{"formula": "AlIr₂HfCa", "sg": "I4̄m2", "xc": "PBEsol", "N(E) within ~0.2 eV of E_F [states/eV per atom]": 0.492, "Voigt–Reuss–Hill shear modulus [GPa]": 37.52, "E_Hill [GPa]": 102.7, "elastic stiffness constant C11 [GPa]": 155.9, "elastic stiffness constant C12 [GPa]": 107.4, "elastic stiffness constant C13 [GPa]": 110.8}
{"formula": "V₂Ta₄C₃", "sg": "P3m1", "case": "lattice parameters set to Ta₄Nb₂C₃ values", "xc": "HSE06", "N(E) within ~0.2 eV of E_F [states/eV per atom]": 0.278}
{"formula": "InCu₂", "sg": "I4/mmm", "xc": "PBEsol", "N(E) within ~0.2 eV of E_F [states/eV per atom]": 0.231, "⟨v_F⟩ [10⁵ m/s]": 11.79, "ħω_p (directional average) [eV]": 8.114, "in-plane Drude plasma frequency [eV]": 8.679, "free-carrier plasma energy in the c direction [eV]": 6.846, "orientation-averaged ρλ product [10⁻¹⁶ Ω m²]": 9.664}
{"formula": "Heusler FeCo₂Si", "case": "biaxially strained by +1.5% in the (001) plane", "xc": "HSE06", "N(E) within ~0.2 eV of E_F [states/eV per atom]": 0.117, "electron spin polarization in an energy window around E_F [%]": 100, "maximum site-projected spin moment [Bohr magnetons]": 3.318, "strain energy per atom [meV/atom]": 5.661, "mean in-plane stress σ_∥ (positive = tensile) [GPa]": 5.151, "experimental value": "unstrained FeCo2Si (L2_1 full Heusler, Fm-3m): ordered moment 2.6 μB (for Fe, 300 K, XMCD at L2)"}
{"formula": "Ga₄AsBi₃", "sg": "P4̄3m", "xc": "r2SCAN+D3(BJ)", "N(E) within ~0.2 eV of E_F [states/eV per atom]": 0.051}
{"formula": "InSrF₆", "sg": "Fm3̄m", "case": "lattice parameters set to CaInF₆ values", "xc": "HSE06", "remark": "doubtful: the cells may be in different spin or electronic states, so their differences needn't come from the stated change", "N(E) within ~0.2 eV of E_F [states/eV per atom]": 0.692}
{"formula": "GaCo₂Y₃", "sg": "P4/mmm", "case": "biaxially strained by -2.25% in the (001) plane", "xc": "r2SCAN+SOC", "N(E) within ~0.2 eV of E_F [states/eV per atom]": 0.504, "maximum site-projected spin moment [Bohr magnetons]": 1.448, "largest orbital moment magnitude on any atom [Bohr magnetons]": 0.053}
{"formula": "LaAg", "sg": "Cmcm", "xc": "PBEsol", "N(E) within ~0.2 eV of E_F [states/eV per atom]": 1.033, "⟨v_F⟩ [10⁵ m/s]": 2.677, "ħω_p (directional average) [eV]": 3.006, "orientation-averaged ρλ product [10⁻¹⁶ Ω m²]": 18.38}
{"formula": "CuZnBa", "sg": "P6̄m2", "case": "lattice parameters set to BaAuCu values", "xc": "r2SCAN", "N(E) within ~0.2 eV of E_F [states/eV per atom]": 0.673, "⟨v_F⟩ [10⁵ m/s]": 5.295, "ħω_p (directional average) [eV]": 4.946, "in-plane Drude plasma frequency [eV]": 5.261, "orientation-averaged ρλ product [10⁻¹⁶ Ω m²]": 13.26, "basal-plane resistivity scaling figure of merit (ρ_0λ) [10⁻¹⁶ Ω m²]": 12.54}
{"formula": "Y2BiO2", "sg": "I4/mmm", "case": "+4.5% uniaxial strain along [100], other dimensions held", "xc": "HSE06", "N(E) within ~0.2 eV of E_F [states/eV per atom]": 0.112, "uniaxial stress (+ tensile, − compressive) [GPa]": 5.779}
{"formula": "Mo2Al3", "sg": "Fdd2", "xc": "r2SCAN", "N(E) within ~0.2 eV of E_F [states/eV per atom]": 0.614}
{"formula": "nickel(II) selenide", "sg": "R3̄m", "case": "lattice parameters set to NiTe values", "xc": "rVV10", "N(E) within ~0.2 eV of E_F [states/eV per atom]": 0.992, "⟨v_F⟩ [10⁵ m/s]": 3.085}
{"formula": "Pt4Zn", "sg": "I4/m", "xc": "r2SCAN", "N(E) within ~0.2 eV of E_F [states/eV per atom]": 0.969}
{"formula": "CaAuSb", "sg": "P63mc", "case": "-1.2% uniaxial strain along [1-100]", "xc": "optB86b-vdW", "N(E) within ~0.2 eV of E_F [states/eV per atom]": 0.104}
{"formula": "Co3Si", "sg": "P63/mmc", "case": "-1.2% uniaxial strain along [0001]", "xc": "rVV10", "N(E) within ~0.2 eV of E_F [states/eV per atom]": 1.168, "strain energy per atom [meV/atom]": 2.092, "uniaxial stress (+ tensile, − compressive) [GPa]": -5.014}
{"formula": "Fe2Co", "sg": "I4/mmm", "xc": "r2SCAN+rVV10", "N(E) within ~0.2 eV of E_F [states/eV per atom]": 0.350, "⟨v_F⟩ [10⁵ m/s]": 6.038, "electron spin polarization in an energy window around E_F [%]": -19.75, "maximum site-projected spin moment [Bohr magnetons]": 2.926}